Computed values

With PBE, we obtain for an isolated sheet of SnGe2TeS2Se3 (lattice parameters set to SnPt2TeS2Se3 values) (remark: doubtful) a work function φ of 5.68 eV.
With MACE-MPA-0 (machine-learned potential), we obtain for RhIrAl2 [P4/mmm] a Voigt–Reuss–Hill shear modulus of 108.1 GPa, an aggregate Young's modulus Y (VRH) of 280.5 GPa, an elastic stiffness constant C11 of 352.4 GPa, an elastic stiffness constant C12 of 169.0 GPa, an elastic stiffness constant C13 of 174.9 GPa and an elastic stiffness constant C33 of 332.4 GPa.
Calculations on ordered Si0.5Ge0.5 [Cm] with Tersoff (force field) yield a Voigt–Reuss–Hill shear modulus of 55.88 GPa and an aggregate Young's modulus Y (VRH) of 137.8 GPa.
With SevenNet-l3i5+D3(BJ) (machine-learned potential), we obtain for ordered InGa0.5Al0.5O3 [P-6m2] an elastic stiffness constant C44 of 97.76 GPa, a ν (Hill average) of 0.310, a vL (polycrystal) of 6.763 km/s, a transverse elastic wave velocity in the polycrystal of 3.551 km/s and a Debye temperature from elastic constants of 525.0 K.
Calculations on Li2MnFeO4 [I-4m2] (ε_[110] = +1%, uniaxial) with PBE yield a volume per atom of 9.0 Å³/atom.
Calculations on CaC2-type YC2 with AM05+SOC yield a density of states N(E) averaged over approximately EF ± 0.2 eV of 0.253 states/eV per atom and an average electron speed at the Fermi level of 9.479 10⁵ m/s.
With SevenNet-l3i5 (machine-learned potential), we obtain for ordered CdSe0.5Te0.5 [P3m1] (remark: without LO-TO splitting) a top zone-centre optical mode of 164 1/cm.
Calculations on Nb2SiAs [P63/mmc] with PBE (remark: doubtful: it includes the strain energy of another functional's geometry) yield a ΔHf of -0.47 eV/atom.
Calculations on kutnahorite (CaMnC2O6) with r²SCAN yield a magnetic moment of 0.50 μ_B/atom.
With rVV10, we obtain for Bi5SbSe2Te7 [P3m1] a Voigt–Reuss–Hill shear modulus of 20.04 GPa, an aggregate Young's modulus Y (VRH) of 50.58 GPa, an elastic stiffness constant C11 of 70.61 GPa, an elastic stiffness constant C12 of 20.52 GPa, an elastic stiffness constant C13 of 24.86 GPa and an elastic stiffness constant C33 of 43.88 GPa.
Calculations on Cu6SbAsSe8 [Amm2] ((001) plane strained biaxially by +1.5%, remaining dimensions unchanged) with r²SCAN yield a density of states N(E) averaged over approximately EF ± 0.4 eV of 0.370 states/eV per atom, a strain energy Es of 4.131 meV/atom and an avg. in-plane stress (+ = tension) of 2.026 GPa.
With PBE, we obtain for an isolated sheet of BiInSe3 a calculated minimum direct band gap of 1.549 eV.
Calculations on ZrTi3Si4 [Cc] with PBE yield a d_min(Ti–first shell) of 2.575 Å and a longest Ti bond length in the first coordination shell of 2.869 Å.
Calculations on BaAu5 [P6/mmm] (ε_[1-100] = +3%, uniaxial) with r²SCAN yield a strain energy Es of 0.693 meV/atom and a stress along the uniaxial loading direction (positive for tension) of 0.675 GPa.
Calculations on clinocervantite (SbO2) with PET-OMat-S+D3(BJ) (machine-learned potential) yield a volume per atom of 12.9 Å³/atom. In experiments on it, the volume is 12.66 Å³/atom (diffraction).
Calculations on CaCd2ZnO4 [Amm2] with MACE-MPA-0 (machine-learned potential) yield a volume per atom of 16.0 Å³/atom.
With rev-vdW-DF2, we obtain for MoSTe [P-3m1] a volume per atom of 21.4 Å³/atom.
With r²SCAN, we obtain for ordered Ge0.5Si0.5O2 [P21] (remark: doubtful) a hole conductivity effective mass (directional harmonic mean) of 2.829 m_0.
With PBEsol, we obtain for Ta [Im-3m] (ε_biax = +2% in the (001) plane) a density of states N(E) averaged over approximately EF ± 0.2 eV of 1.347 states/eV per atom, an average electron speed at the Fermi level of 5.888 10⁵ m/s, a strain energy Es of 11.27 meV/atom and an avg. in-plane stress (+ = tension) of 4.990 GPa.
Calculations on Cu5Co3 [P-6m2] with r²SCAN yield a ΔHf of 0.39 eV/atom.
Calculations on TaWS2Se2 [P3m1] with rSCAN yield a density of states N(E) averaged over approximately EF ± 0.2 eV of 0.409 states/eV per atom.
With HSE06@PBE, we obtain for an isolated sheet of ordered HfNCl0.5Br0.5 a calculated VBM–CBM gap of 3.31 eV.
Calculations on LiPd2FeO4 [C2/m] with PBEsol yield a ΔHf of -1.12 eV/atom.
Calculations on YAl3N4 [Cmmm] with MACE-MPA-0 (machine-learned potential) yield a ΔHf of -1.18 eV/atom.
Calculations on NaLi5P2 [P3m1] with LDA yield a min. optical phonon freq. at Γ (imag. as negative) of 118.3 1/cm.
With r2SCAN+D3(BJ)-ATM, we obtain for filled skutterudite LaRu4P12 (ε_[001] = +0.5%, uniaxial) a density of states N(E) averaged over approximately EF ± 0.4 eV of 0.201 states/eV per atom, a strain energy Es of 0.341 meV/atom and a stress along the uniaxial loading direction (positive for tension) of 1.370 GPa.
With LDA, we obtain for Sn2O3 [Cmcm] a volume per atom of 13.7 Å³/atom.
With optB88-vdW, we obtain for ordered Na0.5Li0.5NbO3 [R3] (ε_biax = -0.75% in the (11-20) plane) a calculated minimum direct band gap of 3.202 eV.
Calculations on Ba3Sn2TiO9 [P4/mmm] (ε_biax = -1.6% in the (100) plane) with PBEsol yield an electron effective mass of 0.27 m_0.
Calculations on Ti2Ru2CN [I-4m2] with PET-OMat-S (machine-learned potential) yield an incompressibility of 200 GPa.
With PBE, we obtain for ordered Cd0.25Zn0.75O [P3m1] a calculated VBM–CBM gap of 0.20 eV. When Cd0.25Zn0.75O (alloy, P63mc) is measured, the band gap is 2.46 eV (film, near-band-edge luminescence).
Calculations on MgO [P4/nmm] with r2SCAN+rVV10 yield a ΔHf of -2.49 eV/atom. In the lab, MgO (NaCl type, Fm-3m) shows a formation enthalpy of -601.7 kJ/mol (298 K).